{"formula": "Li2GaAlO4", "sg": "R3m", "xc": "hybrid DFT (HSE06)", "computed band gap [eV]": 6.59}
{"formula": "Cs3ITe", "sg": "R-3", "xc": "DFT-PBE", "computed least direct gap [eV]": 1.57}
{"formula": "orthorhombic-I ZrO2", "sg": "Pbca", "observed": "ZrO2 (P21/c): volume 11.88 Å³/atom (diffraction)", "xc": "DFT (r2SCAN)", "volume [Å³ per atom]": 11.3}
{"formula": "MgS2", "sg": "R-3m", "xc": "HSEsol", "volume [Å³ per atom]": 20.1}
{"formula": "CeFe3Rh12", "sg": "I4/mmm", "xc": "DFT (r2SCAN)", "formation energy [eV per atom]": -0.20}
{"formula": "Bi4Pb5Pd", "sg": "I-4", "xc": "DFT (r2SCAN)", "volume [Å³ per atom]": 31.1}
{"formula": "CuIn8Sn", "sg": "P4/mmm", "xc": "DFT (r2SCAN)", "magnetic moment [μB per atom]": 0.00}
{"formula": "GeO4W", "sg": "I41/a", "xc": "DFT (r2SCAN)", "formation energy [eV per atom]": -1.65}
{"formula": "F7NbV", "sg": "Cmcm", "xc": "r2SCAN+U", "largest atomic moment [μB]": 2.14, "magnetisation [T]": 0.00, "lead of parallel spins over the best other order [meV per magnetic atom]": -11}
{"formula": "BeS2Zn", "sg": "R3m", "xc": "r2SCAN+rVV10", "magnetic moment [μB per atom]": 0.00}
{"formula": "CNb4Ti3", "sg": "C2/m", "xc": "r2SCAN+rVV10", "volume [Å³ per atom]": 15.9}
{"formula": "F2NaO2V", "sg": "I41md", "observed": "F2NaO2V (P21): volume 12.96 Å³/atom (diffraction)", "xc": "r2SCAN+rVV10", "volume [Å³ per atom]": 11.2}
{"formula": "boron orthophosphate", "sg": "Cc", "xc": "hybrid DFT (HSE06)", "computed band gap [eV]": 9.11}
{"formula": "AsHfPS2", "sg": "R3m", "xc": "hybrid DFT (HSE06)", "computed least direct gap [eV]": 1.59}
{"formula": "CrMoO4", "sg": "Cmmm", "xc": "PBE+U", "formation energy [eV per atom]": -2.14}
{"formula": "AuLi3Na2Sb2", "sg": "P63/mmc", "xc": "DFT (r2SCAN)", "volume [Å³ per atom]": 23.0}
{"formula": "Al3CoGd2", "sg": "P63/mmc", "xc": "DFT (r2SCAN)", "density [g/cm³]": 6.56, "energy above competing phases [meV/atom]": 38, "cohesive energy [eV/atom]": 4.38, "states at Fermi level [per eV per atom]": 0.40}
{"formula": "Ga2LiMnO5", "sg": "C2/m", "xc": "r2SCAN+U", "largest atomic moment [μB]": 3.32, "magnetisation [T]": 0.00, "lead of parallel spins over the best other order [meV per magnetic atom]": -36}
{"formula": "LiNaSi2", "sg": "C2/c", "xc": "DFT (LDA)", "computed least direct gap [eV]": 1.13}
{"formula": "La3N4P2Ta2", "sg": "I4/mmm", "xc": "DFT (r2SCAN)", "volume [Å³ per atom]": 17.4}
{"formula": "Yb3AgIn2", "sg": "P-3m1", "xc": "DFT (r2SCAN)", "formation energy [eV per atom]": -0.53}
{"formula": "O4RuSb", "sg": "I41md", "xc": "DFT (r2SCAN)", "largest atomic moment [μB]": 0.56, "magnetisation [T]": 0.00, "lead of parallel spins over the best other order [meV per magnetic atom]": -12.5}
{"formula": "ClK2O7", "sg": "Pmn21", "xc": "DFT (r2SCAN)", "computed least direct gap [eV]": 2.70}
{"formula": "RbScMo2O8", "sg": "P-3m1", "xc": "DFT (r2SCAN)", "magnetic moment [μB per atom]": 0.00}